GGA-PBE run on WMoTe3S, isolated sheet (remark: doubtful) finished: work function = 4.31 eV
WC run on cubic manganese metal(110) (space group Fm-3m), 16.1 Å film (remark: doubtful) finished: calculated band gap = 0.00 eV [observed: bulk Mn (P4132): band gap 0 eV (a metal, no gap)]
r2SCAN+rVV10 run on triclinic Bi3SbSeTe5 (space group P1), Hg_Sb defect, 1 in 4 finished: lattice constant a = 4.320 Å, lattice constant b = 7.489 Å, lattice constant c = 10.63 Å, mean distance from the doped site to its 6 nearest neighbours = 3.328 Å, change in volume per atom = -0.277 %
HSE run on beta′-molybdenum(VI) oxide (space group P21/c) finished: calculated widest gap near the Fermi level = 2.828 eV, calculated gap between filled and empty levels = 2.828 eV [observed: MoO3 (orthorhombic alpha-MoO3, Pnma): band gap 3.2 eV]
r²SCAN run on tetragonal In2AlAs3(100) (space group I-4m2), 8.5 Å film finished: calculated smallest direct gap = 1.329 eV
PBEsol+D3 run on defect chalcopyrite zinc gallium telluride, Pb_Ga defect (site 1 of 2), 1 in 10 (remark: doubtful: it includes the strain energy of another functional's geometry) finished: substitution energy = 1.23 eV
r²SCAN run on orthorhombic Fe2CoNiB2(110) (space group Fmm2), 3.6 Å film (remark: doubtful: it includes the strain energy of another functional's geometry) finished: surface energy = 2.45 J/m2
LDA run on tetragonal LiMnAs(100) (space group P4/nmm), 9.6 Å film (remark: not the ground state) finished: density of states within about 0.2 eV of the Fermi level = 0.594 states/eV per atom, spin polarisation near the Fermi level = -28.90 %, largest spin moment on one atom = 2.753 μB
LDA run on rhombohedral MnTiI6 (space group R3), isolated sheet, 2 layers finished: electron affinity = 5.41 eV
r²SCAN run on cubic NbNiSi (space group F-43m), Pt_Ni defect, 1 in 8 finished: substitution energy = -0.53 eV
LDA run on In2TeS, sheet (remark: doubtful: it includes the strain energy of another functional's geometry) finished: energy of mixing from InTe and InS as such sheets = 11.41 meV/atom
GGA-PBEsol run on tantalum(IV) sulfide, v_Ta^0 defect in a sheet, 36-atom cell finished: height between the outermost atoms = 3.289 Å, mean outward shift of the defect site's first shell of neighbours = 0.138 Å, largest shift of a host atom = 0.138 Å
GGA-PBE run on monoclinic barium carbonate(100) (space group C2/m), 10.1 Å film (remark: doubtful: it includes the strain energy of another functional's geometry) finished: surface energy = 0.32 J/m2
GGA-PBEsol run on rhombohedral Zr3N2 (space group R-3c) finished: volume = 14.1 Å³/atom
GGA-PBEsol run on Sn5Si (space group P-3m1), neutral Sn vacancy (site 5 of 5), 36-atom cell, Sn-rich (remark: doubtful) finished: formation energy = 1.31 eV
rev-vdW-DF2 run on hexagonal germanium carbide (space group P-6m2) finished: lowest optical phonon at the zone centre (negative if imaginary) = 20.70 cm⁻¹
PET-OMat-S (machine-learned potential) run on orthorhombic Mn2FeGe (space group Ama2) (remark: without LO-TO splitting) finished: highest zone-center phonon = 299 cm-1
GGA-PBE run on body-centered cubic molybdenum finished: density of states within about 0.4 eV of the Fermi level = 0.643 states/eV per atom
GGA-PBE run on SiC (space group P63/mmc) finished: lattice constant a = 2.877 Å, lattice constant c = 4.762 Å, density = 3.902 g/cm³, mean distance to the nearest neighbour = 2.043 Å, shortest distance between two atoms = 2.043 Å [observed: SiC (phase not stated): density 3.16 g/cm³]
r²SCAN run on MgGeP2 (space group I-42d) finished: volume = 22.0 Å³/atom
GGA-PBEsol run on cubic Li2ZnGe(110) (space group F-43m), 10.8 Å film finished: mean distance to the nearest neighbour = 2.574 Å, distance between the film's outermost nuclei = 10.42 Å, shortest distance between two atoms = 2.501 Å
GGA-PBE run on orthorhombic platinum silicide(001), 9.0 Å film finished: surface energy = 1.44 J/m2
GGA-PBE run on rhombohedral PtHg2GaPb2 (space group R-3m) finished: lattice constant a = 4.739 Å, lattice constant c = 24.30 Å
GGA-PBE run on monoclinic Ir2B3(100) (space group C2/m), 20.9 Å film finished: density of states within about 0.2 eV of the Fermi level = 0.282 states/eV per atom
PBEsol+D3(BJ) run on zinc blende ZnSe(110) (space group F-43m), 18.3 Å film (remark: doubtful: it includes the strain energy of another functional's geometry) finished: surface energy = 0.72 J/m2 [observed: surface energy 0.6 J/m² ((110) face, fracture energy, fracture experiments)]
GGA-PBE run on tetragonal MnCoNi6 (space group P4/mmm), v_Mn^0 defect, 32-atom cell finished: density of states within about 0.4 eV of the Fermi level = 1.203 states/eV per atom, spin polarisation near the Fermi level = -53.32 %, net spin moment of the cell = 33.11 μB, largest spin moment on one atom = 3.329 μB
HSEsol run on orthorhombic TlGaSeTe (space group Fmmm) finished: calculated band gap = 0.67 eV
r²SCAN run on zinc blende titanium monocarbide, v_Ti^0 defect, 32-atom cell, Ti-rich (remark: doubtful: it includes the strain energy of another functional's geometry) finished: formation energy = 8.67 eV
vdW-DF-C09 run on orthorhombic Ni2GaBi (space group Pmn21) finished: density of states within about 0.2 eV of the Fermi level = 0.623 states/eV per atom
AM05 run on orthorhombic thallium metavanadate(010) (space group Pbcm), 11.0 Å film finished: electron affinity = 3.91 eV
HSE06@PBE run on monoclinic Mg2ZnO3 (space group C2/m), v_O^0 defect (site 1 of 2), 36-atom cell finished: calculated widest gap near the Fermi level = 3.260 eV, calculated gap between filled and empty levels = 3.260 eV
HSE03 run on trigonal SnGe2SSe2(11-20) (space group P3m1), 7.9 Å film finished: electron affinity = 3.85 eV